compound & space group & case & method & V/N [Å³/atom] & observed \\
\hline
InAlPSb & R3m & +4.5% biaxial strain in the (0001) plane & SevenNet-0 (machine-learned potential) & 29 & - \\
K2MgZrO4 & F-43m & - & DFT (PBE) & 22 & - \\
B2 TaMo & - & - & DFT (PBE) & 17 & - \\
rutile NiF2 & P42/mnm & - & DFT (PBEsol) & 11 & volume = 11.11 Å³/atom (diffraction) \\
perovskite NaSbO3 & Pnma & orthorhombic Pna2_1 symmetry before relaxation & MACE-MPA-0 (machine-learned potential) & 12 & volume = 11.21 Å³/atom (diffraction) \\
CoAgGa & P3m1 & non-spin-polarized & DFT (PBEsol) & 14 & - \\
ordered HfSn0.5Si0.25Ge0.25O4 & P-4m2 & +1.6% [110] uniaxial strain & DFT (PBEsol) & 12 & - \\
NbNBr & Pmn2_1 & - & SevenNet-0 (machine-learned potential) & 25 & - \\
BaSrHf2O6 & Amm2 & - & SevenNet-0+D3(BJ) (machine-learned potential) & 14 & - \\
ordered CdSe0.8Te0.2 & I-4m2 & - & PET-OMat-S (machine-learned potential) & 31 & - \\
TiSi3O8 & C2 & - & DFT (PBE) & 18 & - \\
Ba2Sb & I4/mmm & - & DFT (r2SCAN) & 44 & - \\